{"compound": "KNaCr2Te4", "space_group": "Imma", "method": "r²SCAN", "largest atomic moment [μB]": 3.44, "magnetisation [T]": 0.32, "lead of parallel spins over the best other order [meV per magnetic atom]": 43}
{"compound": "NaMnO2", "space_group": "Cmc21", "method": "PBEsol", "density [g/cm³]": 4.23, "measured": "NaMnO2 (β, Pmmn): density 4.2 g/cm³"}
{"compound": "Mn2Co3As", "space_group": "P-3m1", "method": "r²SCAN", "net moment [μB/atom]": 1.7}
{"compound": "BaSr3SiI4", "space_group": "C2/m", "method": "HSE06, on r2SCAN+rVV10's cells", "slope of the HSE06 band gap with pressure [meV per GPa]": -184, "HSE06 gap's slope with the logarithm of the volume [eV]": 3.07}
{"compound": "YMn2PO", "space_group": "Cmcm", "method": "r2SCAN+rVV10", "energy of formation [eV/atom]": -1.7}
{"compound": "GdFeSi", "space_group": "P4/nmm", "method": "PBE", "calculated band gap [eV]": 0.0}
{"compound": "Sm5Mg4N7S4", "space_group": "P4/mmm", "method": "r2SCAN+rVV10", "bulk modulus [GPa]": 86}
{"compound": "MnPd2Zn", "space_group": "I4/mmm", "method": "PBE", "largest atomic moment [μB]": 3.85, "magnetisation [T]": 0.00, "size of the spin polarisation at Fermi level [%]": 0.0, "lead of parallel spins over the best other order [meV per magnetic atom]": -86}
{"compound": "ordered Mg0.5Cd0.5N6", "space_group": "I-4", "method": "DD-r2SCANH with spin-orbit coupling", "calculated band gap [eV]": 9.3}
{"compound": "Lu7Pt2Sb2", "space_group": "Imm2", "method": "PBE", "density [g/cm³]": 10.88, "cohesive energy [eV/atom]": 5.03, "states at Fermi level [per eV per atom]": 0.91}
{"compound": "Hg3S2", "space_group": "P-1", "method": "HSE06+D3", "calculated band gap [eV]": 1.0}
{"compound": "layered LiVO2", "space_group": "R-3m", "method": "PBE", "energy of formation [eV/atom]": -2.2}
{"compound": "Ag2Te (silver telluride)", "space_group": "P2_12_12_1", "method": "r2SCAN+rVV10, at 300 K with vibrations", "volume at 300 K with vibrations by r2SCAN [Å³ per atom]": 23.11, "measured": "Ag2Te (P21/c): volume 22.58 Å³/atom (295 K, diffraction)"}
{"compound": "KMgAlF6", "space_group": "P4mm", "method": "HSE06", "calculated least direct gap [eV]": 8.92}
{"compound": "Gd2NiSnO6", "space_group": "P2_1/c", "method": "r²SCAN", "largest atomic moment [μB]": 6.86, "magnetisation [T]": 0.00, "lead of parallel spins over the best other order [meV per magnetic atom]": -2}
{"compound": "MnFeO3", "space_group": "Pna21", "method": "r2SCAN+U", "largest atomic moment [μB]": 3.84, "magnetisation [T]": 0.00, "lead of parallel spins over the best other order [meV per magnetic atom]": -121}
{"compound": "Cs2P3", "space_group": "R-3c", "method": "HSE06", "calculated least direct gap [eV]": 1.78}
{"compound": "LaTaSiO6", "space_group": "C222_1", "method": "PBE", "energy of formation [eV/atom]": -3.0}
{"compound": "EuB2O3F2", "space_group": "P321", "method": "HSE06+D3", "calculated least direct gap [eV]": 5.30, "density [g/cm³]": 5.62}
{"compound": "MnFe2O4 (manganese ferrite)", "space_group": "Imma", "method": "r2SCAN+U", "density [g/cm³]": 4.84, "measured": "MnFe2O4 (Fd-3m): density 4.75 g/cm³"}
{"compound": "chalcopyrite copper gallium telluride", "method": "r²SCAN", "shear modulus [GPa]": 28, "Young's modulus [GPa]": 72, "measured": "Young's modulus 60.4 GPa (chalcopyrite, ultrasound)"}
{"compound": "CsTaB2O6", "space_group": "Amm2", "method": "HSE06", "calculated band gap [eV]": 4.8}
{"compound": "KCa2CuO2Cl3", "space_group": "Amm2", "method": "r²SCAN", "energy of formation [eV/atom]": -2.3}
{"compound": "LiIr3", "space_group": "P6_3/mmc", "method": "r²SCAN", "energy of formation [eV/atom]": 0.0}
{"compound": "Tl2PtS2", "space_group": "Cmc2_1", "method": "r2SCAN+rVV10", "net moment [μB/atom]": 0.0}
{"compound": "B3SeS4", "space_group": "P2_1/m", "method": "HSE06+D3", "calculated band gap [eV]": 2.2}
{"compound": "MnGaN2", "space_group": "Pna2_1", "method": "r²SCAN", "net moment [μB/atom]": 0.0}
{"compound": "NiPtAl4", "space_group": "R-3m", "method": "r²SCAN", "volume [Å³/atom]": 16}
{"compound": "Li2GeTeO6", "space_group": "R3", "method": "PBE", "volume [Å³/atom]": 11}
{"compound": "RbErBeO3", "space_group": "P63/mmc", "method": "HSE06", "remark": "4f levels left out", "calculated least direct gap [eV]": 5.03}
{"compound": "HgTeS3", "space_group": "Pnma", "method": "r2SCAN+rVV10", "volume [Å³/atom]": 24}
{"compound": "Tl2Zr(BO3)2", "space_group": "R-3m", "method": "r2SCAN+rVV10", "volume [Å³/atom]": 14}